Calculated properties

crystal, symmetry, case, method, remark, magnetic moment [μB/atom], measured
orthorhombic Li₂MnBr₄, "Cmmm, orthorhombic", -, HISS, -, 0.71, -
CrSCl (chromium sulfide chloride), -, free-standing 2D crystal, TM, -, 1.00, -
CsCl-type VFe, -, -, LDA, -, 0.36, saturation moment per atom = 0.41 μB (saturation magnetisation)
tetragonal Cr₆CoRh, "P4̄m2, tetragonal", "superlattice, 2/2 stacking", PBEsol, -, 0.14, -
tetragonal TaNbRu₂Co₂Al₂, "P4̄m2, tetragonal", "superlattice, 1/1 stacking", HSE06, -, 0.25, -
hexagonal ZnCoPd₆, "P6̄m2, hexagonal", "superlattice, 1/1 stacking", PBEsol, -, 0.39, -
trigonal HfTiBr₃Cl₃, "P31m, trigonal", "superlattice, 3/3 stacking", r2SCAN+D3(BJ), "doubtful: the k-mesh, or the interpolation on it, may be too coarse", 0.08, -
tetragonal CuCo₂Sn, "P4/mmm, tetragonal", -, vdW-DF2, -, 0.38, -
tetragonal EuFCl, "P4/nmm, tetragonal", -, r2SCAN, -, 2.33, -
monoclinic CuAgAlFeS₄, "P2, monoclinic", "superlattice, 2/2 stacking", LDA, not the ground state, 0.53, -
MnNiSi, Pnma, -, PBEsol, -, 0.90, saturation moment per atom = 0.8733 μB (saturation magnetization)
monoclinic IrFe₂Co₂Ni, "P2, monoclinic", "superlattice, 1/1 stacking", TASK, -, 1.80, -
tetragonal VSnO₄, "P4̄2₁m, tetragonal", "superlattice, 2/2 stacking", r2SCAN, -, 0.17, -
tetragonal Os₂MnCoSn₈, "P422, tetragonal", "superlattice, 1/1 stacking", r2SCAN, -, 0.29, -
tetragonal Fe₄Pt₆CoNi, "P4/mmm, tetragonal", "superlattice, 2/2 stacking", PBEsol, -, 1.32, -
tetragonal Pd₂Pt₂CoNi, "P4mm, tetragonal", "superlattice, 1/1 stacking", LDA (VWN), -, 0.66, -
tetragonal HfPtCo₂Ni₂, "P4̄m2, tetragonal", "superlattice, 4/4 stacking", PBEsol, -, 0.49, -
tetragonal Y₂FeAu, "P4/mmm, tetragonal", -, HSE06, doubtful, 0.54, -
tetragonal RhNi₃, "I4/mmm, tetragonal", -, MS0, -, 0.83, -
hexagonal Rh₃Fe, "P6₃/mmc, hexagonal", -, r2SCAN, -, 1.05, -
Fe3CoPdPt, P2/m, 1 + 1 superlattice, vdW-DF2, -, 1.73, -
rhombohedral TiNi₄, "R3̄m, rhombohedral", -, r2SCAN, -, 0.42, -
orthorhombic Co₂Ni₂SnSi, "Pmc2₁, orthorhombic", "superlattice, 1/1 stacking", PBEsol, -, 0.01, -
Mn2FeGa, P4/mmm, -, r2SCAN+SOC, -, 1.81, "Mn2FeGa (tetragonal Heusler (D0_22-type), I4/mmm): saturation moment per atom = 0.1775 μB (5 K, magnetometry)"